First-principles data

## orthorhombic NaFeF3 (space group Cmcm), start: HSE06
spin-polarised G₀W₀@HSE06 (with r2SCAN+U's spin-orbit coupling added) results
fundamental gap from one-shot GW on top of HSE06 including spin–orbit effects: 5.88 eV
exchange splitting of the conduction band minimum from G0W0 on top of HSE06 including spin-orbit coupling: 0.00 eV
HSE06+G0W0+SOC energy of the lowest empty d level relative to the conduction band minimum: 1.21 eV

## trigonal Sr5Nb4O15 (space group P-3c1)
DFT-HSE06 results
volume: 13 Å³/atom
experimental value: volume 13.30 Å³/atom (293 K, diffraction)

## monoclinic Ag3NiF6 (space group P21/c)
r2SCAN+U results
G-modulus: 15 GPa
elastic modulus: 43 GPa

## tetragonal KCdAs (space group P4/nmm)
r2SCAN+rVV10 results
formation energy: -0.6 eV per atom

## tetragonal Li2Ca2Ta3O10 (space group I4/mmm)
DFT-r2SCAN results
B0: 129 GPa

## rock-salt YN
DFT-r2SCAN results
volume: 15 Å³/atom
experimental value: volume 14.50 Å³/atom (diffraction)

## orthorhombic MgSn2O3 (space group Pnma)
DFT-HSE06 results
volume: 16 Å³/atom

## rhombohedral Ca5Al9 (space group R-3m)
the RPA on formation and cohesion (on r2SCAN's orbitals) results
RPA atomization energy per atom: 2.93 eV per atom
formation energy in the random phase approximation: -0.31 eV per atom